MACE-MPA-0 (machine-learned potential) predicts that NiPd2ZrSi4 in Pm (+2.25% isotropic strain within the (100) plane) has a volume of 15.2 Å³ per atom.

HSE12s gives a 2D form of GeSeTe a calculated band gap of 0.00 eV.

r2SCAN+rVV10 gives Al2MgSiO6 in R-3 a formation energy of -3.14 eV per atom.

HSE12 predicts that Ag4Au3Sr2 in Fmmm has a calculated band gap of 0.00 eV.

DFT-r2SCAN predicts that Ti3MoC3N in R3m (-1.5% biaxial strain in the (10-10) plane) has a strain normal to the (10-10) plane of 0.869 %.

MACE-MPA-0 (machine-learned potential) predicts that AlGa2BN4 in Pm (remark: without LO-TO splitting) has a highest zone-center phonon frequency of 865 cm⁻¹.

PET-OMat-S (machine-learned potential) gives HfTi3C4 in Cmmm (-2% isotropic strain within the (001) plane) an energy relative to the unstrained cell of 13.85 meV/atom and a mean in-plane stress, positive in tension of -10.63 GPa.

DFT (LDA) predicts that hexagonal WSi2 (+2% axial strain along [0001] at fixed cross-section) has an energy relative to the unstrained cell of 6.520 meV/atom and a uniaxial stress, positive in tension of 8.255 GPa.

r2SCAN+rVV10 predicts that TiNb2Pb3O9 in P-3m1 has a density of states within about 0.4 eV of the Fermi level of 0.304 states/eV per atom.

r2SCAN+D3(BJ) gives C6H11NO2 in Pna21 (8 GPa) a mean electron effective mass of 1.80 electron masses.

MACE-MPA-0 (machine-learned potential) gives Co2Ca2SiN in Immm a volume of 16.3 Å³ per atom.

DFT-HSE06 gives GaAlNBi in P3m1 (remark: doubtful: it includes the strain energy of another functional's geometry) a formation energy of -0.07 eV per atom.

LAK gives CsS3F in R3m a formation energy of -0.71 eV per atom.

DFT-PBEsol predicts that NpCuSbO in P4/nmm (+5.4% shear strain between [110] and [001]) has a mean distance to the nearest neighbour of 2.417 Å, a shortest distance from Cu to its first shell of neighbours of 2.558 Å and a longest distance from Cu to its first shell of neighbours of 2.978 Å.

DFT-r2SCAN gives Zn2NiMn in I4/mmm (3 GPa) a net magnetic moment of 0.97 μB per atom.

MS-PBEl gives VRh3 in Pm-3m a calculated band gap of 0.00 eV.

GLLB-SC predicts that C2CdN2 in P42/mnm has a calculated band gap of 6.14 eV.

SCAN gives CrTi2 in I4/mmm (-3% isotropic strain within the (001) plane) a volume of 14.6 Å³ per atom.

DFT-PBEsol predicts that AlGa4P2As3 in Imm2 (+1.2% isotropic strain within the (010) plane) has a mean electron effective mass of 0.07 electron masses.

MACE-MPA-0 (machine-learned potential) predicts that Zn2PbS3 in P3m1 (remark: without LO-TO splitting) has a highest zone-center phonon frequency of 304 cm⁻¹.

SevenNet-0 (machine-learned potential) predicts that Cu7CdS5Se3 in P3m1 has a formation energy of -0.20 eV per atom.

DFT-PBEsol predicts that CuNiRu in Imm2 (2.5 GPa) has a volume of 11.7 Å³ per atom.

HSE06+BSE gives wurtzite-derived BeSiN2 (+1.5% isotropic strain within the (001) plane) a refractive index at 589 nm with excitons of 2.150.

MACE-MPA-0 (machine-learned potential) predicts that Pd5PtC2 in C2 (remark: without LO-TO splitting) has a highest zone-center phonon frequency of 447 cm⁻¹.

BEEF-vdW predicts that Li2Ba2AsBi in Amm2 (remark: doubtful: it includes the strain energy of another functional's geometry) has an energy relative to the P-6m2 order of -0.648 meV/atom.

PET-OMat-S (machine-learned potential) gives ZrGeO4 in P-4m2 (remark: without LO-TO splitting) a highest zone-center phonon frequency of 682 cm⁻¹. When ZrGeO4 (I41/a) is measured, the highest zone-centre phonon is 802 cm⁻¹ (powder, Raman spectroscopy).

r2SCAN+D3(BJ) predicts that C2H6N10O2 in P-1 (at 6 GPa) (remark: without LO-TO splitting) has a highest zone-center phonon frequency of 3297 cm⁻¹.

PET-OMat-S (machine-learned potential) predicts that Au2NiMg3 in P4/mmm has a volume of 16.7 Å³ per atom.

DFT-PBEsol predicts that HfCrRuAl in F-43m has a lowest optical phonon at the zone centre (negative if imaginary) of 195.3 cm⁻¹.

B1WC gives Al2GeS in I-42d (at 4 GPa) a calculated smallest direct gap of 2.211 eV and a median energy of the optical transitions of 4.872 eV.

HSEsol predicts that PtLuLiGe in F-43m has a calculated band gap of 1.01 eV.

DFT-HSE06 gives Pd8Os in I4/mmm (remark: doubtful) a volume of 15.0 Å³ per atom.